Simulation summary

CuCoO2 (P6_3/mmc, no. 194) / PBEsol / ΔHf: -0.93 eV/atom
α-ZrNI (Pmmn) / r²SCAN+D4 / ΔHf: -1.68 eV/atom
LiInO2 (I41/amd) / r²SCAN / ΔHf: -1.96 eV/atom
VMo2O6 (P4_2/mnm, no. 136) / r²SCAN+U / ΔHf: -2.18 eV/atom
half-Heusler MgPdSb (F-43m, no. 216) / r²SCAN+rVV10 / ΔHf: -0.65 eV/atom
RbCdCl3 (rubidium cadmium chloride) (Pnma, no. 62) / HSE06+D3 / ΔHf: -1.74 eV/atom; vs observed: formation enthalpy = -856.3 kJ/mol (by solution calorimetry)
PtCdAl2 (Cmcm) / r²SCAN / ΔHf: -0.56 eV/atom
Ca3Be2Si4 (C2/m, no. 12) / r²SCAN / ΔHf: -0.47 eV/atom
CrSiTe3 (chromium silicon telluride) (R-3, no. 148) / r²SCAN+rVV10 / ΔHf: -0.33 eV/atom
Hf3O3N2 (Cmcm, no. 63) / HSE06 / ΔHf: -2.82 eV/atom
Mn15GeO4F24 (Cm) / r²SCAN+U / ΔHf: -2.71 eV/atom
TaWB (Fmmm, no. 69) / r²SCAN / ΔHf: -0.45 eV/atom